Simulation summary

Crystal & Space group & System & measured & Functional & Result \\
\hline
H2CdO2 & P-3m1 & -2.4% biaxial strain in the (0001) plane & H2CdO2 (P-3m1): band gap = 4.45 eV (nanostructure, 40 nm, optical absorption) & DFT (LDA) & calculated E$_g$ 1.7 eV \\
GaPt$_6$Sb & P4/mmm & - & - & DFT-PBE & calculated E$_g$ 0.0 eV \\
Zr3Ti4N7 & C2/m & - & - & PET-OMAD-S (machine-learned potential) & Hill-averaged shear modulus G$_H$ 138.0 GPa; Young's modulus (Voigt–Reuss–Hill average) 349.2 GPa \\
C$_6$GeSi$_3$ & Cm & ε$_{biax}$ = +2.4% in the (010) plane & - & DFT-PBE & DOS near E$_F$ (about ±0.2 eV) 0.171 states/eV per atom; total energy per atom referenced to zero strain 11.03 meV atom⁻¹; ⟨σ$_∥$⟩ (tension positive) 8.761 GPa \\
Co$_2$NiSi$_3$V$_3$ & P3m1 & -0.8% [1$\bar{1}$00] uniaxial strain & - & DFT-PBE & DOS near E$_F$ (about ±0.2 eV) 0.538 states/eV per atom; near-E$_F$ spin polarization 14.11 %; maximum spin magnetic moment on a single atom 0.254 Bohr magnetons; total energy per atom referenced to zero strain 0.597 meV atom⁻¹; stress along the uniaxial loading direction (positive for tension) -1.791 GPa \\
O$_8$SiSnZr$_2$ & I$\bar{4}$m2 & ε$_{biax}$ = -1% in the (001) plane & - & DFT-PBE & relative change in the (001) interplanar spacing 0.700 % \\
SiSn & Cm & ε$_{biax}$ = -1% in the (001) plane & - & DFT-PBE & total energy per atom referenced to zero strain 1.857 meV atom⁻¹; ⟨σ$_∥$⟩ (tension positive) -1.058 GPa \\
Al$_4$AsP$_3$ & R$\bar{3}$m & - & - & DFT-PBE & DOS near E$_F$ (about ±0.2 eV) 0.292 states/eV per atom \\
Ba$_2$O$_6$TiZr & P4/mmm & -1% [001] uniaxial strain & - & PET-OMAD-S (machine-learned potential) & volume per atom 13 A^3/atom \\
Co$_2$Fe$_3$V$_3$ & P$\bar{4}$m2 & ε$_{biax}$ = -0.5% in the (001) plane & - & DFT-PBEsol & volume per atom 11 A^3/atom \\
BrNZn$_2$ & Pnma & ε$_{biax}$ = +2.4% in the (100) plane & - & DFT-PBE & volume per atom 19 A^3/atom \\
BeLiP & P4/nmm & - & - & DFT-PBE & B$_0$ 63 GPa \\